## TaNbS5 (Imma), at 2 GPa
PET-OMat-S (machine-learned potential) results
volume: 24 Å³/atom

## InGa₂Al₅N₈ (P-42m, tetragonal), biaxially strained by -0.5% in the (001) plane
PBE results
calculated smallest direct gap: 2.385 eV

## ordered In₀.₅Ga₁.₅O₃ (R-3, rhombohedral), ordered, space group R-3, 50% unlike pairs
PBE results
formation energy: -1.7 eV/atom

## Nb₅MoC₃N₃ (P3m1, trigonal), biaxially strained by +1.5% in the (0001) plane
r2SCAN results
strain normal to the (0001) plane: -0.820 %

## PtSTe (Cm), +3% uniaxial strain along [010]
LDA results
density of states within about 0.4 eV of the Fermi level: 0.313 states/eV per atom

## cubic LaAlO₃ (Pm-3m, cubic), +0.75% shear, axes [110] and [001]
PBE results
energy relative to the unstrained cell: 0.295 meV/atom
shear stress: 1.126 GPa

## Ta₃Al₅ (Pmmm, orthorhombic), +3.6% shear, axes [010] and [100]
PBE results
density of states within about 0.2 eV of the Fermi level: 0.498 states/eV per atom
energy relative to the unstrained cell: 7.543 meV/atom
shear stress: 4.041 GPa

## AlCl₃ (C2/m, monoclinic), [010] axis strained uniaxially by +1%
PET-OMAD-S+D3(BJ) (machine-learned potential) results
volume: 21 Å³/atom
measured: unstrained AlCl3 (C2/m): volume 22.09 Å³/atom (diffraction)

## ReSeTe, nanosheet
PET-OMAD-S (machine-learned potential) results
lowest optical phonon at the zone centre (negative if imaginary): 115.0 cm⁻¹

## zinc-blende FeN (F-43m), +1.5% biaxial strain in the (001) plane, other dimensions held
AM05 results
density of states within about 0.2 eV of the Fermi level: 0.703 states/eV per atom
mean Fermi velocity: 3.476 10⁵ m/s

## HfW₂VN₂ (P4mm, tetragonal)
LDA results
density: 14.79 g/cm³
mean distance to the nearest neighbour: 2.119 Å
lattice constant a: 3.062 Å
lattice constant c: 7.489 Å
mean distance from the V site to its first shell of neighbours: 1.977 Å

## YInN₂ (P4/mmm, tetragonal)
PET-MAD-S 1.6 (machine-learned potential) results
bulk modulus: 161 GPa

## Ni₃Sn₂Bi₂ (Cm, monoclinic), at 3 gigapascals
PBE results
density of states within about 0.2 eV of the Fermi level: 0.486 states/eV per atom

## Ni5Zn4Ga (P4/m), -1.2% uniaxial strain along [001]
PET-OMat-S (machine-learned potential) results
volume: 12 Å³/atom

## HfWGe₂Si₂ (C2, monoclinic)
RPBE results
calculated band gap: 0.0 eV

## ordered InP₀.₈As₀.₂ (I-4, tetragonal)
PET-OMAD-S+D3(BJ) (machine-learned potential) results
remark: without LO-TO splitting
highest zone-center phonon: 349 cm-1

## TiS (P6₃mc, hexagonal)
r2SCAN results
remark: doubtful
density of states within about 0.2 eV of the Fermi level: 0.537 states/eV per atom

## BeCl₂ (Fm-3m, cubic)
r2SCAN+D3(BJ) results
calculated smallest direct gap: 2.524 eV

## GeSe, sheet
rev-vdW-DF2 results
calculated smallest direct gap: 1.187 eV

## Sc₃InGaN₅ (I4mm, tetragonal), [001] axis strained uniaxially by -0.5%
PBE results
energy relative to the unstrained cell: 0.215 meV/atom
uniaxial stress, positive in tension: -1.186 GPa

## YGaAl₂N₄ (C2/m, monoclinic)
PBEsol results
volume: 10 Å³/atom

## half-Heusler MgCuBi, biaxially strained by +1.5% in the (110) plane
PET-OMAD-S (machine-learned potential) results
lowest optical phonon at the zone centre (negative if imaginary): 129.1 cm⁻¹

## calomel (HgCl)
rev-vdW-DF2 results
hole mass (harmonic mean over directions): 1.174 m_e

## Mn₃Co₃Pt₂ (P4mm, tetragonal)
PBE results
remark: not the ground state
lattice constant a: 3.790 Å
lattice constant c: 7.444 Å
density: 11.37 g/cm³
mean distance to the nearest neighbour: 2.576 Å
shortest distance from Mn to its first shell of neighbours: 2.593 Å
longest distance from Mn to its first shell of neighbours: 2.820 Å